First-principles data

With LDA, we obtain for MgCd$_{2}$S$_{3}$ (space group I-4m2) an atomic volume of 23.1 Å³ per atom.
Calculations on SrSnO3 (space group Cmcm) with HSE06 yield an atomic volume of 13.2 Å³ per atom. Experiment gives SrSnO3 (Pnma) a volume of 13.13 Å³/atom (diffraction).
Calculations on ordered Cd$_{0.2}$Hg$_{0.4}$Zn$_{0.4}$Te (space group Imm2) with Stillinger-Weber (force field) yield an atomic volume of 31.5 Å³ per atom.
With PET-OMAD-S (machine-learned potential), we obtain for CaAu$_{2}$In (space group P4/mmm) an atomic volume of 20.8 Å³ per atom.
Calculations on Ge5Si3 (space group Pm) with r2SCAN yield an atomic volume of 21.7 Å³ per atom.
Calculations on Hf$_{3}$ScAg$_{4}$ (space group I4mm) with SOGGA11 yield an atomic volume of 20.5 Å³ per atom.
Calculations on Gd2Si2O7 (space group C2/m) with PBEsol yield an atomic volume of 13.3 Å³ per atom. In experiments on Gd2Si2O7 (P-1), the volume is 12.29 Å³/atom (diffraction).
Calculations on LiZrCu$_{4}$ (space group F-43m) with PET-OMAD-S (machine-learned potential) yield an atomic volume of 13.5 Å³ per atom.
Calculations on Sr$_{2}$TiSnO$_{6}$ (space group I4/m) with WC yield an atomic volume of 12.7 Å³ per atom.
With PBEsol, we obtain for Rb4I3BrF4 (space group Amm2) (+0.5% uniaxial strain along [001]) an atomic volume of 28.9 Å³ per atom.
With PET-OMAD-S (machine-learned potential), we obtain for HgBe$_{3}$S$_{3}$Se (space group R3m) an atomic volume of 17.2 Å³ per atom.
Calculations on ordered Sn$_{0.75}$Ge$_{0.25}$O$_{2}$ (space group P-4m2) (under biaxial strain of -2% in the (110) plane) with r2SCAN+D3(BJ)-ATM yield an atomic volume of 12.5 Å³ per atom.
With PET-MAD-S 1.6 (machine-learned potential), we obtain for CsLiHgSe2 (space group I-4m2) an atomic volume of 29.0 Å³ per atom.
Calculations on CsBr$_{2}$ (space group C2/m) with PET-OMat-S (machine-learned potential) yield an atomic volume of 48.4 Å³ per atom.
With PET-OMat-S (machine-learned potential), we obtain for CaZrB$_{4}$ (space group P6/mmm) an atomic volume of 11.2 Å³ per atom.
With r2SCAN, we obtain for GaAl$_{5}$PAs$_{5}$ (space group P3m1) an atomic volume of 22.5 Å³ per atom.